With SCAN, we obtain for SeCl4 (C2/c) a mean atomic volume of 27.8 Å^3/atom. In experiments on it, the volume is 27.18 Å³/atom (diffraction).
Calculations on chalcopyrite silver indium ditelluride with HSE yield a mean atomic volume of 34.2 Å^3/atom. Measurements on it find a volume of 33.02 Å³/atom (diffraction).
Calculations on C15 YFe2 (Fd-3m) with rVV10 yield a mean atomic volume of 16.1 Å^3/atom.
With LDA, we obtain for Bi4 Ge1 Te7 (P-3m1) a mean atomic volume of 31.4 Å^3/atom.
Calculations on dilead trioxide (P21/c) with AM05 yield a mean atomic volume of 15.7 Å^3/atom. In the lab, it shows a volume of 15.28 Å³/atom (diffraction).
With revPBE, we obtain for Cs1 Cu1 S3 Zr1 (Cmcm) a mean atomic volume of 25.4 Å^3/atom.
With LAK, we obtain for B9 Ba1 Li1 O15 (R-3c) a mean atomic volume of 11.5 Å^3/atom. In the lab, B9 Ba1 Li1 O15 (R-3c) shows a volume of 11.37 Å³/atom (293 K, diffraction).
With optB88-vdW, we obtain for fcc elemental silver a mean atomic volume of 17.7 Å^3/atom. As measured, it has a volume of 17.05 Å³/atom (293 K, diffraction).